Computed values

Na2LiAlF6 (space group P21/c) by r2SCAN => volume 10.3 Å³ per atom [expt.: volume = 10.63 Å³/atom (293 K, diffraction)]
IrCoNa₂S₄ (space group P3̄m1, no. 164) by r²SCAN+rVV10 => net moment 0.00 μB per atom
GeSi film of thickness 0.8 µm and doping density 1 × 10^16 cm^-3 by VASP (PBE) (remark: an upper limit) => log10 of the tunnelling current at breakdown -20 A/cm²
Sr₃O₅C (space group I4/mcm, no. 140) by r2SCAN => density 5.06 g/cm³, energy above competing phases 71 meV/atom, cohesive energy 5.64 eV/atom
thallium-doped SnSe with a dopant concentration of 10^19.04 cm⁻³, grown at 300 °C and anion share 1 by VASP (PBEsol) (remark: an upper limit) => log10 of the compensating charge per cm³ 12
PdAuSn2 (space group P-3m1) by r2SCAN => density 10.52 g/cm³, energy above competing phases -9 meV/atom, cohesive energy 3.81 eV/atom, states at Fermi level 0.32 per eV per atom
AgYSi (space group P6̄2m, no. 189) by r2SCAN => energy of formation -0.64 eV per atom
PtMg₂Ba(041) surface (space group Cmcm, no. 63) by r²SCAN+rVV10 => work function 2.92 eV
Hg₂Na₄K₂O₅ (space group I4/mmm, no. 139), metal: Na by r2SCAN => reduction limit against Na 1.06 V, capacity for Na of the first step of reduction 95 mAh/g, oxidation limit against Na 1.68 V, capacity for Na of the first step of oxidation 41 mAh/g
SnIn₃Br₅ (space group P1̄, no. 2) by TASK => calculated excess of the least direct gap over the band gap in TASK 0.17 eV
Cu3Sb4S8 (space group Pm) by PBE => energy of formation -0.23 eV per atom
Pt2SnSb (space group P-6m2) by PBEsol => energy of formation -0.51 eV per atom
3C-BN (20 µm thick, doping 2e15 cm⁻³) by PBE bands corrected to HSE06 with PBE electron-phonon scattering, in an energy-diffusion equation => field at which electrons ionise 10⁴ times per cm 7.37 MV/cm
RbBi2Br7 (space group P-1) by r²SCAN+rVV10 => energy of formation -1.07 eV per atom
HF + CF₃COOH (T = 250 °C, p = 10000 Pa) by our DFT code (PBE-D3) (remark: the pressure is the additive's, beside 1,000 Pa of HF) => helper's saddle energy on nitride -0.64 eV, helper's share of the nitride's rate 0.93, helper's saddle energy on oxide 0.03 eV, log10 of the nitride's etch rate in nm/min 0.63, log10 of the selectivity for nitride 4.09
orthorhombic CaZrO3 (space group Pnma), (101) surface by r²SCAN+rVV10 => surface energy 1.54 J/m²
NiLaGe₃ (space group I4mm, no. 107) by r2SCAN => net moment 0.00 μB per atom
5 µm of 2H-GaN, doped to 1e17 cm⁻³ by Quantum ESPRESSO (PBE) => breakdown voltage 152 V, peak field at breakdown 2.44 MV/cm, log10 of the tunnelling current at breakdown 0.522 A/cm², holes' ionisation threshold 2.93 eV
rhombohedral BiI₃ by r²SCAN+rVV10 => calculated band gap 2.72 eV [expt.: band gap = 1.67 eV]
VRhO₄ (space group Cmcm, no. 63) by r2SCAN => energy of formation -1.86 eV per atom
Au₄Y₃Na₂ (space group I4/mmm, no. 139) by r²SCAN+rVV10 => energy of formation -0.67 eV per atom
Ga₂Ni₂Ge (space group P3̄m1, no. 164) by r2SCAN => volume 13.7 Å³ per atom
HfNBr(001) surface (space group Pmmn, no. 59) by r²SCAN+rVV10 => surface energy 0.12 J/m²
CeFe2Si2 (space group I4/mmm) by r2SCAN => volume 16.4 Å³ per atom
MgO2 (space group Pa-3) by HSE06 => calculated least direct gap 6.48 eV [expt.: MgO2 (Pa-3): optical gap = 4.41 eV (nanostructure, UV-Vis absorption)]
Cu₂Tl₂GeS₄(100) surface (space group P2/c, no. 13) by HSE06, with the vacuum from r²SCAN+rVV10 => ionisation energy by HSE06 4.19 eV, electron affinity by HSE06 at the most stable face 2.78 eV
PdAu5Cd (space group Cm), (112) surface by RPBE => adsorption energy of H by RPBE 0.06 eV
Ru₂LaSi₂ (space group I4/mmm, no. 139) by r2SCAN => net moment 0.00 μB per atom
MgNa₄Ge₂Se₆ (space group C2, no. 5) by r²SCAN+rVV10 => net moment 0.00 μB per atom
TiAs₂(100) surface (space group Pnnm, no. 58) by r2SCAN => work function 4.45 eV
PdAsTe (space group P2₁3, no. 198) by r2SCAN => net moment 0.00 μB per atom
PdK₂F₆ (space group P3̄m1, no. 164) by r²SCAN+rVV10 => energy of formation -2.37 eV per atom [expt.: formation enthalpy = -2040 kJ/mol (at 298 K, by solution calorimetry)]